Computed values

When Sc$_2$TiSiO$_7$ [Cm, No. 8] is calculated with PBEsol, the unit-cell parameter a is 6.394 Å, the unit cell dimension b is 8.654 Å and the length of lattice vector c is 4.947 Å. We ran PBEsol on ordered ZnSe$_{0.5}$Te$_{0.5}$ [P3m1, No. 156] and found that its formation enthalpy is -0.50 eV/atom. When the (110) surface of Hf$_6$Al$_2$CN [C2/m, No. 12] (film thickness 9.5 Å) is calculated with PBEsol, the mean density of states in a window of roughly ±0.2 eV centred on E$_F$ is 0.860 states/eV per atom. When the (11-20) surface of A-type Y$_2$O$_3$ [P-3m1, No. 164] (film thickness 7.3 Å) is calculated with HSE06@PBE, the CBM depth below vacuum is 1.39 eV. Experimentally, Y2O3 (Ia-3) has an electron affinity of 1.84 eV. We ran PBEsol+D3 on a nanosheet of SnSSe [C2/m, No. 12] (2 ML) and found that its theoretical energy band gap is 0.92 eV. In experiments on SnSSe (alloy, P-3m1), the band gap is 1.59 eV (nanostructure, diffuse reflectance). When the (10-10) surface of ZrV$_2$N$_3$ [P-3m1, No. 164] (film thickness 7.8 Å) is calculated with PBEsol, the surface energy γ is 2.15 J/m². We ran MEAM (force field) on CoCu [P4/mmm] and found that its mean atomic volume is 11.6 Å³/atom. When face-centered cubic Ru is calculated with PBEsol, the mean density of states in a window of roughly ±0.4 eV centred on E$_F$ is 1.061 states/eV per atom. When Pt$_5$Au$_3$ [I4/mmm, No. 139] is calculated with r2SCAN, the mean density of states in a window of roughly ±0.4 eV centred on E$_F$ is 0.827 states/eV per atom. We ran PBE on the (11-20) surface of ordered InP$_{0.5}$Sb$_{0.5}$ [P3m1, No. 156] (film thickness 8.7 Å) and found that its VBM depth below vacuum is 4.93 eV. When a neutral O vacancy (next to 2 Ge and 1 Sn) in SnGeO4 [I41md] (36-atom cell) is calculated with PBE, the mean outward NN displacement Δr around the defect is -0.003 Å and the max. displacement of host atoms is 0.264 Å. We ran r2SCAN on KNa$_2$AsO$_4$ [I-42m, No. 121] and found that its mean atomic volume is 14.9 Å³/atom.